Calculated properties

| crystal | symmetry | case | functional | remark | result | experiment |
|---|---|---|---|---|---|---|
| (0 1 0)-oriented Li2BeSiO4 surface | Pc | - | HSE06, as a correction to r2SCAN+rVV10 | - | IP_HSE06 7.90 eV; EA (HSE06, most stable surface) -0.18 eV | - |
| chalcopyrite LiGaTe2 | - | - | DD-r2SCANH with spin-orbit coupling | - | difference between the lowest direct and fundamental band gaps (E_dir − Eg) in DD-r2SCANH 0.13 eV | - |
| (0001)-oriented MnCo2Ga4 surface | R-3m | - | DFT-r2SCAN | - | γ_surf 1.57 J/m^2 | - |
| Sc2Ni3IrSi4 | P4mm | - | DFT-r2SCAN | - | total magnetic moment per atom 0.00 μB/atom | - |
| (1 1 0)-oriented Nd5Ni6In11 surface | Cmmm | no spin | DFT-r2SCAN | - | γ_surf 1.22 J/m^2 | - |
| (0 1 0)-oriented Mo2Ni6P3 surface | Pmmn | - | DFT-r2SCAN | on the Ni side of (010), next to Mo and Ni | r²SCAN co-adsorption energy of adjacent H2 fragments -1.78 eV | - |
| Ni2FeSbO6 | R3 | - | r2SCAN+U | - | cell volume per atom 10.5 Å^3/atom | - |
| LiZnBO3 | Cc | - | DFT-HSE06 | - | cell volume per atom 9.9 Å^3/atom | - |
| antifluorite Rb2O | - | O-site vacancy (VO) | r2SCAN, against HSE06's band edges | - | donor ionization energy ΔED from the conduction band edge 0.69 eV; deepest defect level measured from the nearest band edge 0.69 eV | - |
| PrAlTeO6 | P-31c | - | DFT-r2SCAN | - | formation energy per atom -2.54 eV per atom | - |
| BaMg2In2 | I4/mmm | - | r2SCAN+rVV10 | - | G 25 GPa; elastic modulus 62 GPa | - |
| V2O5 | C2/m | Zr substituting for vanadium (Zr_V) | the study of a defect (r2SCAN+rVV10, along one configuration coordinate) | - | full width at half maximum of the defect emission at room temperature 0.65 eV; Huang-Rhys factor of the defect 13.5 | - |
| Pd14AgSn | P4/mmm | - | DFT-r2SCAN | - | G 47 GPa; elastic modulus 130 GPa | - |
| (0 0 1)-oriented Sr7PbBi2O2 surface | I4/mmm | - | r2SCAN+rVV10 | - | ionization potential 2.83 eV | - |
| (1 0 0)-oriented α-SnS surface | Pnma | - | the study of adsorption in HSE06 (starting from r2SCAN+rVV10's structures) | - | adsorption energy E_ads of H at the HSE06 level 1.42 eV | - |
| (1 0 0)-oriented RuNb8Mo3O32 surface | P1 | - | DFT-r2SCAN | may be polar | γ_surf 0.87 J/m^2 | - |
| GdCoSi | P4/nmm | - | DFT-r2SCAN | - | formation energy per atom -0.67 eV per atom | - |
| MnZrO3 | R3c | - | r2SCAN+U, at 300 K with vibrations | - | vibrationally corrected r²SCAN+U equilibrium volume at room temperature 12.34 Å^3/atom | - |
| La6IrO12 | R-3 | - | r2SCAN+rVV10 | - | formation energy per atom -3.17 eV per atom | - |
| K2Zn3Se4 | Ibam | - | r2SCAN+rVV10 | - | K0 30 GPa | - |
| SrBePF | P4/nmm | - | G0W0 with spin-orbit coupling | - | computed energy gap 2.57 eV | - |
| lithium niobate-type ZnGeO3 | - | - | DFT-HSE06 | - | computed Eg^dir 3.68 eV; computed SOC-corrected band gap 3.68 eV | - |
| Cu2CdGeTe2Se2 | C2 | - | DFT-HSE06 | - | computed Eg^dir 0.79 eV | - |
| hexagonal GaTe | P63/mmc | no spin | r2SCAN+rVV10 | - | density ρ 5.36 g cm⁻³; cohesion energy 3.16 eV per atom | GaTe (monoclinic, C2/m): density 5.44 g/cm³ |
| (1 0 1)-oriented HfAl2Ge surface | I4/mmm | - | r2SCAN+rVV10 | - | work function Φ 4.31 eV | - |
| Ag2CdSiTeSe3 | P1 | - | the study of doping limits (r2SCAN+rVV10, against HSE06's band edges) | - | n-type Fermi-level limit below EC 0.73 eV; VBM-referenced Fermi energy at the hole-doping limit 0.40 eV; lesser of the p-type doping limit above EV and the n-type doping limit below EC 0.40 eV | - |
| CaFe2O4-type SrY2O4 | - | - | HSEsol | - | computed energy gap 5.24 eV | band gap 6.1 eV (vacuum-ultraviolet reflectance) |
| Pb3TiO5 | P21 | (001) surface | DFT-r2SCAN | - | γ_surf 0.38 J/m^2 | - |
| Hf4CO | P21/c | - | DFT-r2SCAN | - | total magnetic moment per atom 0.00 μB/atom | - |
| SrAu2O4 | I41/a | Mn substituting for Sr (MnSr) | the study of a defect (r2SCAN, against HSE06's band edges) | - | E_f(defect) at EF = (EV + EC)/2 for the most favorable chemical potentials 4.35 eV | - |
| (0 1 0)-oriented GePN3 surface | Cc | - | DFT-r2SCAN | - | ionization potential 5.30 eV | - |
| (1 0 0)-oriented Ca3Bi2O surface | Pbam | - | DFT-r2SCAN | - | γ_surf 0.58 J/m^2 | - |